Computed values

* Ti4In2CO (P-3m1), -1.5% biaxial strain in the (0001) plane, other dimensions held: DFT (LDA) calculated Eg 0.00 eV
* K2TiCl6 (P21/c), on the lattice of K2SnCl6: DFT-PBEsol (remark: doubtful) orientationally averaged effective hole mass (harmonic average) 4.533 m₀
* CoFe (Pm-3m), +1% uniaxial strain along [111]: WC magnetic moment per atom 2.22 μB/atom; vs lab value: CoFe (Pm-3m): net moment 2.42 μB/atom (at room temperature, by vibrating sample magnetometry, on an annealed powder)
* MgCd2Cu3O6 (P3m1): DFT-PBE DOS near EF (about ±0.4 eV) 0.572 states/eV per atom, spin polarisation in the vicinity of the Fermi level -9.78 %, maximum site-projected spin moment 0.183 μ_B
* Hf3AlC2 (P63/mmc), on the lattice of Ta3AlC2: DFT-r2SCAN DOS near EF (about ±0.4 eV) 0.238 states/eV per atom
* MgZn5O6 (P3m1), +1.6% biaxial strain in the (10-10) plane, other dimensions held: vdW-DF (remark: doubtful: the differences between the cells may be largely numerical noise or rounding) electron effective mass m* 0.21 m₀
* Ba2PbSnO6 (P4/mmm), -1% uniaxial strain along [110]: DFT-r2SCAN mean transverse normal strain 0.229 %
* HfZrTi2Si2Ge2 (Pm): DFT-r2SCAN DOS near EF (about ±0.4 eV) 0.338 states/eV per atom
* PdTa2S5Se, two-dimensional structure: PW91 (remark: doubtful) WF 5.54 eV
* GaPO4 (I-4): DFT-r2SCAN bulk elastic modulus 26 GPa
* Pt3PdSi4 (Pm): DFT-PBE cell volume per atom 15.3 Å³/atom
* TaPbSe2 (P-6m2), -1% uniaxial strain along [11-20]: DFT-PBEsol lattice parameter a 3.420 Å, length of lattice vector c 9.354 Å, volumetric mass density 9.635 g/cc, average distance from each atom to its closest neighbor 2.683 Å, shortest bond length from Pb to its first coordination sphere 3.016 Å, longest center-to-vertex distance in the Pb coordination polyhedron 3.016 Å; vs lab value: unstrained TaPbSe2 (P-6m2): a = 3.44, c = 9.35 Å (diffraction)